With HSE06 hybrid DFT, we obtain for tetragonal LuVNO (P4/mmm) a volume of 11.9 Å³/atom.
Calculations on Pb2STe (P4/mmm) with r2SCAN meta-GGA yield a lattice constant a of 4.449 Å, a lattice constant c of 6.290 Å, a density of 7.656 g/cm³, a mean distance to the nearest neighbour of 3.145 Å and a shortest distance from Pb to another atom of 3.145 Å.
Calculations on tetragonal Lu2SbO2 (I4/mmm) with GGA-PBEsol yield a volume of 18.0 Å³/atom.
With r2SCAN+rVV10, we obtain for triclinic Sr2Pb4O4BrCl3 (P1) a hole mass (harmonic mean over directions) of 2.677 m_e.
With GGA-PBEsol, we obtain for monoclinic Y5HfN6 (C2/m) an elastic Debye temperature of 609.3 K.
With rSCAN, we obtain for cubic K2ZrTaN6 (Fm-3m) a calculated band gap of 0.00 eV.
With HSE06+D3, we obtain for rhombohedral P2Te2S (R-3m) a volume of 22.5 Å³/atom.
With GGA-PBEsol, we obtain for cubic ytterbium(II) selenide (Pm-3m) (remark: without LO-TO splitting) a top optical phonon of 86 cm-1.
With r2SCAN meta-GGA, we obtain for tetragonal Fe5Pt4Ni (P4/mmm) (-1.5% uniaxial strain along [001]) a net moment of 1.79 μB/atom.
Calculations on hexagonal W2Fe3Sb (P6_3/mmc) with GGA-PBEsol yield a density of states within about 0.4 eV of the Fermi level of 1.170 states/eV per atom, a spin polarisation near the Fermi level of -37.57 %, a largest spin moment on one atom of 1.359 μB, a magnetocrystalline anisotropy (positive for an easy axis) of -0.668 meV/atom, a magnetocrystalline anisotropy per volume (positive for an easy axis) of -7.981 MJ/m³ and an orbital moment of the most magnetic element of 0.078 μB.
With N12, we obtain for InGaTa2O8 (Cm) (remark: doubtful) a mean electron mass of 2.85 m_e.
With WC, we obtain for hexagonal Cd2WNbN4 (P-6m2) (at 7.5 GPa) a density of states within about 0.2 eV of the Fermi level of 0.348 states/eV per atom.
Calculations on triclinic C12H16Cl4N2O6Pt (P-1) with r2SCAN+D3(BJ) yield a lattice constant a of 6.897 Å, a lattice constant b of 8.447 Å, a lattice constant c of 8.768 Å, a density of 2.303 g/cm³, a mean distance to the nearest neighbour of 1.231 Å and a shortest distance from C to its first shell of neighbours of 1.080 Å. In the lab, C12H16Cl4N2O6Pt (P-1) shows a = 6.955, b = 8.519, c = 8.979 Å (173 K, X-ray diffraction, on the paper's own axes).
Calculations on orthorhombic Ti2TaAl3 (Cmmm) with AM05 yield a density of states within about 0.2 eV of the Fermi level of 0.673 states/eV per atom.
Calculations on trigonal SrTlO6Br (P312) with DFT-LDA yield an elastic constant C33 of 95.34 GPa, an elastic constant C44 of 38.40 GPa, a Poisson's ratio (Hill average) of 0.331, a longitudinal speed of sound in a polycrystal of 4.767 km/s, a transverse speed of sound in a polycrystal of 2.398 km/s and an elastic Debye temperature of 331.8 K.
With mBEEF, we obtain for GdH3 (P63/mmc) (+1% biaxial strain in the (0001) plane) a volume of 10.3 Å³/atom. As measured, unstrained GdH3 (P-3c1) has a volume of 10.13 Å³/atom (diffraction).
Calculations on tetragonal PdCoSn (P4/nmm) with PBEsol+SOC yield a density of states within about 0.2 eV of the Fermi level of 1.187 states/eV per atom, a largest spin moment on one atom of 0.902 μB and a largest orbital moment on one atom, in size of 0.072 μB.
With GGA-PBEsol, we obtain for Hf2W (C2/m) an elastic Debye temperature of 263.6 K.
With GGA-PBEsol, we obtain for trigonal TaNbSi3C5 (P3m1) a volume of 11.8 Å³/atom.
With DFT-LDA, we obtain for Hf2VSn (P4/mmm) a calculated band gap of 0.00 eV.
Calculations on tetragonal AgAlTiTe4 (I-4) with MACE-MPA-0 (machine-learned potential) (remark: without LO-TO splitting) yield a top optical phonon of 250 cm-1.
Calculations on orthorhombic ordered Si0.5Ge0.375Sn0.125 (Pmm2) (+4.5% biaxial strain in the (010) plane, other dimensions held) with r2SCAN meta-GGA (remark: without LO-TO splitting) yield a top optical phonon of 377 cm-1.
With GGA-PBEsol, we obtain for orthorhombic TaMoB (Cmcm) an energy of formation of -0.58 eV/atom.
Calculations on orthorhombic TiAu4 (Pnma) (+0.75% biaxial strain in the (001) plane) with EAM (force field) yield a volume of 17.5 Å³/atom.